Simulation summary

| crystal | space group | case | measured | functional | remark | result |
|---|---|---|---|---|---|---|
| SrCa2LaNi | P4/mmm | - | - | r²SCAN | - | calculated band gap 0.00 eV |
| SrPtAs | P-6m2 | - | - | rSCAN | - | volume 23.7 Å³ per atom |
| A15 Ti3Pt | - | (111) biaxial strain, ε = -2% | unstrained Ti3Pt (Pm-3n): volume = 15.91 Å³/atom (diffraction) | MEAM (force field) | - | volume 16.2 Å³ per atom |
| Sr3Sc2O5Te | P4/mmm | - | - | M11-L | - | mean electron mass 0.54 electron masses |
| ZrTiMo2Si4 | Pm | - | - | PET-MAD-S 1.6 (machine-learned potential) | doubtful: it relaxed to a cell whose proportions differ from the given one's by over 8% | volume 15.0 Å³ per atom |
| Y6WO12 | R-3 | ε = +2.4% along [0001], all other strain components zero | - | LDA | - | calculated smallest direct gap 3.292 eV |
| Ti3S | R-3c | - | Ti3S (phase not stated): band gap = 0 eV (metallic, no gap) | HSE12s+SOC | - | calculated band gap 0.00 eV |
| Hf2TiRuN4 | P2/m | - | - | HSE03 | - | calculated band gap 0.00 eV |
| ScTiCo4 | F-43m | - | - | PBEsol | - | lowest optical phonon at the zone centre (negative if imaginary) 107.1 cm⁻¹ |
| Pb3GeO8 | R-3 | - | - | MACE-MPA-0 (machine-learned potential) | - | elastic Debye temperature 382.4 K |
| ScInSe2 | P63/mmc | -2% biaxial strain in the (0001) plane | - | HSE06 | - | strain normal to the (0001) plane 1.074 % |
| Mg3GaC | Pm-3m | - | - | vdW-DF2 | - | calculated band gap 0.00 eV |
| Sr6SeTe5 | C2/m | - | - | PET-OMAD-S (machine-learned potential) | - | lowest optical phonon at the zone centre (negative if imaginary) 60.38 cm⁻¹; mean lattice thermal conductivity at 300 K 4.962 W/(m K); mean lattice thermal conductivity at 300 K with a single isotope of each element 5.045 W/(m K) |
| TiNi2As2 | P-3m1 | - | - | PBEsol | - | resistivity at 300 K 43.0 μΩ cm |
| Ti3Te | Pm-3n | - | - | r²SCAN | - | volume 17.4 Å³ per atom |
| Au3AgZn4 | R-3m | - | - | MACE-MPA-0 (machine-learned potential) | - | lowest optical phonon at the zone centre (negative if imaginary) 37.17 cm⁻¹ |
| Zn6HfO8 | Fm-3m | - | - | HISS | - | calculated smallest direct gap 4.049 eV; hole mass (harmonic mean over directions) 0.809 m_e; shear modulus (Hill average) 64.08 GPa; Young's modulus (Hill average) 170.0 GPa; elastic constant C11 215.1 GPa; elastic constant C12 137.2 GPa |
| FrMnBr2Cl | Cmcm | - | - | HSE06 | not the ground state | highest zone-centre vibration of the computed cell 258.4 cm⁻¹; largest spin moment on one atom 4.601 μB; energy of mixing from FrMnCl3 and FrMnBr3 in the P63/mmc structure 1.299 meV/atom |
| HfSSe | P3m1 | (0001) biaxial strain, ε = -1.5% | - | r²SCAN+rVV10 | - | calculated band gap 0.79 eV |
| WNbSiN | Pmm2 | - | - | r²SCAN | - | density 10.01 g/cm³; mean distance to the nearest neighbour 2.298 Å; lattice constant a 2.786 Å; lattice constant b 2.853 Å; lattice constant c 6.655 Å; mean distance from the Nb site to its 2 nearest neighbours 2.255 Å |
| Sn2Ge3S2Te3 | Cm | [100] axis strained uniaxially by -0.5% | - | PBEsol | - | volume 25.2 Å³ per atom |
| Mo2Zn | P-3m1 | - | - | HSE03 | - | density of states within about 0.2 eV of the Fermi level 0.274 states/eV per atom; mean Fermi velocity 6.359 10⁵ m/s |
| pyrite-type MgO2 | - | (001) in-plane biaxial strain of -1.5%, no out-of-plane cell relaxation | - | r²SCAN | - | static permittivity 6.0 |
| Ti4Ta4Se3S | I4mm | - | - | rVV10 | without LO-TO splitting | top optical phonon 312 cm⁻¹ |
| AgSbF6 | R-3 | - | - | PBEsol | - | lowest optical phonon at the zone centre (negative if imaginary) 50.03 cm⁻¹ |
| cubic antiperovskite Sr3SnO | - | - | - | SevenNet-0 (machine-learned potential) | - | volume 27.7 Å³ per atom |
| TaWCo6 | P4/mmm | - | - | HSE06 | - | calculated band gap 0.00 eV |
| Ca2LaC2 | R-3m | - | - | r²SCAN+D3(BJ) | - | volume 24.0 Å³ per atom |
| Hf4C2AsSe | P-6m2 | - | - | PET-MAD-S 1.6 (machine-learned potential) | - | shear modulus (Hill average) 120.7 GPa; Young's modulus (Hill average) 289.1 GPa; elastic constant C11 291.2 GPa; elastic constant C12 74.37 GPa; elastic constant C13 93.70 GPa; elastic constant C33 332.7 GPa |
| Ti2Pt2SnSi | P-4m2 | - | - | mTASK | doubtful | mean electron mass 1.20 electron masses |
| Cu3Si | Pmm2 | - | - | PBEsol | - | calculated band gap 0.00 eV |
| ZnV2N4 | Fd-3m | - | - | rev-vdW-DF2+U | - | volume 10.1 Å³ per atom |